Calculated properties

crystal & space group & system & functional & result & expt. \\
\hline
trigonal LaIrSbO$_{6}$ & P312 & (0001) in-plane biaxial strain of -4.5%, no out-of-plane cell relaxation & r2SCAN & net magnetization 0.11 Bohr magnetons per atom & - \\
rhombohedral InB$_{4}$N$_{2}$As$_{3}$ & R3m & - & r²SCAN+rVV10 & E$_{f}$ 0.06 eV per atom & - \\
orthorhombic CZTS & Pmn2$_{1}$ & - & PBEsol & average volume per atom 19.4 Å³ per atom & Cu2ZnSnS4 (I-4): volume = 20.02 Å³/atom (293 K, diffraction) \\
tetragonal molybdenum & I4/mmm & - & HSEsol & calculated energy gap 0.00 eV & Mo (Im-3m): band gap = 0 eV (a metal, no gap) \\